HISS run on CsI3 in R-3m finished: volume per atom = 48.6 Å3/atom; vs lab value: CsI3 (Pnma): volume 47.45 Å³/atom (diffraction)
HSEsol run on Ga₄NP₃ in Pmm2 finished: volume per atom = 17.4 Å3/atom